- RuAl2 (Fddd), -1% uniaxial strain along [100]: PBEsol strain energy 1.481 meV per atom, uniaxial stress (+ tensile, − compressive) -3.241 GPa
- ZrSnS<sub>4</sub> (P3m1), shear strain of +3% between the [1-100] and [0001] directions: PBE+D3(BJ) ⟨d<sub>NN</sub>⟩ 2.564 Å, minimum distance from Sn to its nearest neighbors 2.570 Å, longest center-to-vertex distance in the Sn coordination polyhedron 2.580 Å
- InSbAl<sub>2</sub>As<sub>4</sub> (Pm): LDA mass density 4.814 g/cm3, ⟨d<sub>NN</sub>⟩ 2.492 Å, unit-cell parameter a 6.163 Å, cell parameter along the b axis 4.087 Å, c 8.158 Å, angle β between the conventional lattice vectors a and c 97.74 °
- GeSi<sub>3</sub> (P3m1): HSE06 theoretical lowest direct band-gap energy E<sub>dir</sub> 1.275 eV
- Cd2SnS2Te (Imm2), on the lattice of Pb2SnS2Te: PBEsol ⟨d<sub>NN</sub>⟩ 2.750 Å, ⟨d⟩ from the Cd site to its 6 NNs 3.041 Å
- Sn3Ge3N8 (Pm), +1.5% biaxial strain in the (100) plane: PBE theoretical band-gap energy 0.48 eV
- CoNiO2 (R-3m), -2.4% biaxial strain in the (0001) plane: SevenNet-l3i5 (machine-learned potential) (remark: doubtful: it relaxed to a cell whose proportions differ from the given one's by over 8%) atomic volume 9.6 A^3/atom
- SZO (Pnma), uniaxially strained by -0.75% along [010]: PBEsol (remark: doubtful) hole effective mass (harmonic mean over directions) 3.302 mₑ
- Si2GeSn (Cm): LDA near-Fermi-level density of states (DOS, window half-width ≈ 0.4 eV) 0.115 states/eV per atom
- YAlN<sub>2</sub> (P4/mmm): r2SCAN electron effective mass 0.13 mₑ
- MgCoIr<sub>3</sub>O<sub>8</sub> (P6<sub>3</sub>mc): PBE+U formation enthalpy -1.45 eV per atom
- MgCd<sub>5</sub>S<sub>3</sub>Se<sub>3</sub> (P3m1): PBE unit-cell parameter a 4.269 Å, c 20.86 Å, mass density 4.638 g/cm3, ⟨d<sub>NN</sub>⟩ 2.583 Å
- PbGeF<sub>8</sub> (C2/m): PBE+D3(BJ) formation enthalpy -2.04 eV per atom
- NbWO<sub>4</sub> (I-4m2): LDA near-Fermi-level density of states (DOS, window half-width ≈ 0.2 eV) 0.239 states/eV per atom
- Na3MnCPO7 (P21/m), +0.8% uniaxial strain along [010]: mBJ theoretical band-gap energy 4.90 eV
- carbon dioxide (P6<sub>2</sub>22): PBE theoretical band-gap energy 6.15 eV
- CdCl2 (R-3m), +1.5% shear strain between [0001] and [1-100]: HSE06@PBE theoretical band-gap energy 4.69 eV [expt.: unstrained CdCl2 (R-3m): band gap 6.4 eV (single crystal, near-normal-incidence reflectance)]
- HfTaN<sub>2</sub> (P-6m2), uniaxially strained by +0.5% along [0001]: PBE atomic volume 11.1 A^3/atom
- LiAg<sub>2</sub> (P-62m): LDA (remark: doubtful: it includes the strain energy of another functional's geometry) formation enthalpy -0.14 eV per atom
- GaAl<sub>5</sub>Sb<sub>6</sub> (Cm): HSE06@PBE theoretical band-gap energy 1.41 eV
- Sn<sub>3</sub>SiC<sub>4</sub> (P-43m), (001) plane strained biaxially by +1.5%: GW (G0W0@PBEsol) theoretical band-gap energy 2.02 eV
- NaCl-type cesium bromide: PBEsol mean clamped-ion dielectric constant 2.655, long-wavelength index of refraction (isotropic average) 1.630, birefringence (n<sub>e</sub> − n<sub>o</sub>) 0.000 [expt.: CsBr (CsCl structure, Pm-3m): electronic permittivity 2.78 (290 K); CsBr (Pm-3m): refractive index 1.6971 (at 589 nm, 297 K)]
- CsBiO3 (Pm-3m): SCAN (remark: doubtful) near-Fermi-level density of states (DOS, window half-width ≈ 0.2 eV) 0.502 states/eV per atom
- W2MoS6 (P3m1), +3% biaxial strain in the (0001) plane, other dimensions held: r²SCAN+D3(BJ) wavenumber of the lowest-lying optical phonon at the Brillouin zone centre (negative if imaginary) 19.73 cm^-1